rhombohedral Mo$_{2}$BaK$_{2}$O$_{8}$ (R$\bar{3}$m), neutral Ba antisite on the K site, 26-atom simulation cell, with respect to the elemental phases by AM05 (remark: doubtful: it includes the strain energy of another functional's geometry) → defect formation energy -0.81 eV
Ge7Sb (R3m) by r²SCAN (remark: doubtful: the cell is unstable against strain in DFT) → bulk modulus 73 GPa
Be2Zn4SSe5 (P3m1), neutral S vacancy, 48-atom cell by RS-DDH → calculated widest gap near the Fermi level 2.730 eV, calculated gap between filled and empty levels 2.730 eV
rhombohedral Sn$_{2}$Ni$_{2}$NbY (R3m), Ca substituting for Y, 1 out of 4 by mBJ → calculated widest gap near the Fermi level 0.306 eV, calculated gap between filled and empty levels 0.000 eV
HfNbCSn, (10$\bar{1}$0)-oriented film, thickness t ≈ 8 Å by PBEsol → lattice constant a 3.234 Å, lattice constant b 14.24 Å, mean distance to the nearest neighbour 2.358 Å, height between the outermost atoms 7.451 Å
rhombohedral Cu$_{3}$Ca (R$\bar{3}$m) by PBEsol → lowest optical phonon at the zone centre (negative if imaginary) 75.73 cm⁻¹
hexagonal SnBr$_{2}$ (P6$_{3}$/m) by HSE12s → calculated band gap 3.27 eV; vs measured: SnBr2 (Pnma): band gap 3.5 eV (single crystal, 300 K, optical absorption)
monoclinic BiSr$_{3}$Ba$_{3}$Sb$_{2}$Cl$_{3}$ (Cm) by LDA (remark: doubtful: it includes the strain energy of another functional's geometry) → energy of formation -1.62 eV/atom
hexagonal UB$_{2}$ (P6/mmm), neutral C interstitial defect, 36-site supercell by r²SCAN → largest shift of a host atom 0.366 Å
tetragonal GaCuTa$_{4}$ (P4/mcc), Ti substituting for Ta, 1 out of 16 by r²SCAN → density of states within about 0.4 eV of the Fermi level 0.692 states/eV per atom
cubic InRhNbNa (F$\bar{4}$3m) by PBEsol (remark: doubtful) → mean electron mass 0.17 m_e
tetragonal SnAlMg$_{4}$ (P4/mmm), neutral Sn vacancy, 24-atom simulation cell, with respect to the elemental phases by MACE-MPA-0 (machine-learned potential) → defect formation energy 1.77 eV
tetragonal CoRu$_{5}$Ta$_{2}$ (P4/mmm) by HSEsol → density of states within about 0.4 eV of the Fermi level 0.811 states/eV per atom
hexagonal Cr$_{5}$Ge$_{3}$C (P6$_{3}$/mcm), B substituting for C, 25% B substitution by r²SCAN → density of states within about 0.4 eV of the Fermi level 0.659 states/eV per atom, spin polarisation near the Fermi level 30.00 %, net spin moment of the cell 29.09 μB, largest spin moment on one atom 2.221 μB
Sn2Ge3S2Se3 (Cm), neutral Sn vacancy (next to 2 S and 4 Se), 50-atom cell by PBEsol → mean outward shift of the defect site's first shell of neighbours 0.016 Å, largest shift of a host atom 0.222 Å
Na2Li2SrP2 (R-3m), neutral Na-on-Li antisite, 49-atom cell, from the pure elements by HSE06 (remark: doubtful: it includes the strain energy of another functional's geometry) → defect formation energy 0.84 eV
La3AuZn2 (P4/mmm) by r2SCAN+SOC → density of states within about 0.2 eV of the Fermi level 0.840 states/eV per atom
monoclinic ZnHg$_{3}$Cd$_{4}$S$_{8}$ (Pm), neutral Hg vacancy (site 1 of 3), 32-atom simulation cell, with respect to the elemental phases by HSE06 (remark: doubtful: it includes the strain energy of another functional's geometry) → defect formation energy 3.83 eV
tetragonal ZnCu$_{2}$La$_{3}$ (1 1 0) (P4/mmm), d$_{slab}$ = 5.1 Å by r²SCAN → work function 2.65 eV
CuGeO$_{3}$, Cr substituting for Cu in a sheet, 1 out of 6 by r2SCAN+rVV10 (remark: doubtful: it includes the strain energy of another functional's geometry) → substitution energy -2.44 eV
Rb2Cd5As4 (Cmcm), neutral Cd vacancy (site 2 of 3), 44-atom cell, from the pure elements by r2SCAN+D4 (remark: doubtful: it includes the strain energy of another functional's geometry) → defect formation energy 1.52 eV
Rb2LiCrI6 (P-3m1) by PBEsol → largest spin moment on one atom 3.028 μB
Pd13In3 (Amm2), Ga substituting for In (next to 1 In and 11 Pd), 1 in 6 by r²SCAN → substitution energy 0.03 eV
tetragonal RuCrNb$_{2}$ (1 1 0) (P4/mmm), d$_{slab}$ = 4.4 Å by WC → work function 4.08 eV
vysotskite (PdS), Cd substituting for Pd (site 2 of 3), 1 out of 16 by rev-vdW-DF2 (remark: doubtful: it includes the strain energy of another functional's geometry) → substitution energy 0.18 eV
Fe2Pd7 (Fmmm), (001) surface, 11.6 Å film by PBEsol → surface energy 2.07 J/m2
tetragonal MnKCl$_{3}$ (I4/mcm), neutral K vacancy, 30-site supercell by PBEsol → mean outward shift of the defect site's first shell of neighbours 0.143 Å, largest shift of a host atom 0.314 Å
cubic RuOsTiSi (F$\bar{4}$3m) by PBEsol → density of states within about 0.4 eV of the Fermi level 0.058 states/eV per atom
rhombohedral Pt$_{3}$MnO$_{8}$ (R$\bar{3}$m), freestanding sheet, 2L by r2SCAN+rVV10 (remark: not the ground state) → mean distance to the nearest neighbour 1.964 Å, height between the outermost atoms 6.239 Å, mean spacing of the layers 4.293 Å
Nb3Zn (Pm-3n), Hg substituting for Zn, 1 in 8 by r2SCAN+SOC → substitution energy 0.10 eV
monoclinic Zn$_{2}$Cd$_{4}$S$_{3}$Se$_{3}$ (Cm) by r²SCAN → lattice constant a 15.36 Å, lattice constant b 4.112 Å, lattice constant c 9.848 Å
VNi2Zn (P4/mmm) by r²SCAN → calculated band gap 0.00 eV